First-principles data

According to r²SCAN+D3(BJ), In₃GaAs₄ (space group I4/mmm) (under an applied pressure of 0.5 GPa) has a density of states within about 0.2 eV of the Fermi level of 0.532 states/eV per atom.

According to PBEsol, Hf₂V₆SiGe₃ (space group C2) has a computed band gap of 0.00 eV.

At the GAM level, Co₅Pd₂ (space group Immm) (alternating spin-up and spin-down (110) planes) shows a density of states within about 0.4 eV of the Fermi level of 1.581 states/eV per atom and a largest spin moment on one atom of 1.834 μB.

According to r²SCAN+D3(BJ), MgSe₂ (space group P6₃/mmc) (remark: doubtful: the cell's symmetry or starting geometry may have kept it from a lower structure) has a formation energy of -0.38 eV per atom.

According to PBEsol, Ac₂Y₄O₈IBr (space group I4/mmm) has a volume of 18.9 Å³ per atom.

At the HSE06+D3 level, CS₂ (space group R-3c) (under an applied pressure of 1 GPa) shows a computed smallest direct gap of 3.895 eV and a median energy of the optical transitions of 5.300 eV.

According to CHGNet 0.3.0 (machine-learned potential), Sn₃S₂Te (space group P-3m1) has a volume of 27.5 Å³ per atom.

According to MACE-MPA-0 (machine-learned potential), Fe₃N (space group P-6m2) (remark: without LO-TO splitting) has a highest zone-center phonon frequency of 392 cm⁻¹.

According to DD-r²SCANH, Rb₂NaNF₆ (space group Fm-3m) has a computed smallest direct gap of 6.443 eV.

According to PBEsol, V₄C₂InSn (space group P-6m2) (constrained to the V₄C₂SnGe lattice) has a density of states within about 0.2 eV of the Fermi level of 0.647 states/eV per atom, a shear modulus (Hill average) of 103.6 GPa, a Young's modulus (Hill average) of 265.8 GPa, an elastic constant C11 of 297.1 GPa, an elastic constant C12 of 89.55 GPa and an elastic constant C13 of 199.4 GPa.

According to PBEsol, Y2SnTe4 (space group P-1) (P-1 order) has a hole mass (harmonic mean over directions) of 0.432 m_e and an energy relative to the C2/m order of -2.600 meV/atom.

According to WC, Ti₃Co₃GeSi₂ (space group P-6) (uniaxial strain ε = +1.5% along [0001]) has a density of states within about 0.2 eV of the Fermi level of 0.715 states/eV per atom.

At the r²SCAN+SOC level, L12-ordered AgCu₃ (constrained to the PdCu₃ lattice) (remark: doubtful: the k-mesh, or the interpolation on it, may be too coarse) shows a density of states within about 0.2 eV of the Fermi level of 0.316 states/eV per atom and a mean Fermi velocity of 9.285 10⁵ m/s.

According to HSE06, InAl₆BN₈ (space group P3m1) has a lattice constant a of 3.098 Å, a lattice constant c of 20.07 Å, a density of 3.977 g/cm³ and a mean distance to the nearest neighbour of 1.840 Å.

At the PET-OMat-S (machine-learned potential) level, La3LuCu4Sn2 (space group Amm2) shows a formation energy of -0.43 eV per atom.

According to PET-OMAD-S+D3(BJ) (machine-learned potential), Al₂SeS (space group P2₁/m) has a lowest optical phonon at the zone centre (negative if imaginary) of 42.42 cm⁻¹.

According to HSE06, CdZn₃S₂Se₂ (space group Pmm2) has an elastic Debye temperature of 277.4 K.

According to MACE-MPA-0 (machine-learned potential), BaSr3Pt4Te4 (space group C2/m) (+1% uniaxial strain along [010]) has a volume of 27.7 Å³ per atom.

At the PBEsol level, Ir₃Ni₄ (space group Imm2) shows a density of states within about 0.2 eV of the Fermi level of 1.520 states/eV per atom, a spin polarisation near the Fermi level of -2.28 % and a largest spin moment on one atom of 0.085 μB.

At the PET-OMat-S (machine-learned potential) level, NaCl-type ZnTe shows a volume of 24.2 Å³ per atom. Experimentally, ZnTe (F-43m) has a volume of 28.08 Å³/atom (diffraction).

According to r2SCAN, SrAuIn (space group Pnma) (under biaxial strain of +0.75% in the (001) plane) has a volume of 26.4 Å³ per atom.

At the rigid-ion Morse (force field) level, Ca4ZnO5 (space group I4) (+1.5% biaxial strain in the (001) plane) shows a volume of 13.2 Å³ per atom.

According to r2SCAN, WNi₅Al₄ (space group P4/mmm) (constrained to the WIr₅Al₄ lattice) has a density of states within about 0.2 eV of the Fermi level of 0.659 states/eV per atom.

At the SevenNet-l3i5 (machine-learned potential) level, CrNbCN (space group P4/mmm) shows a bulk modulus of 261 GPa.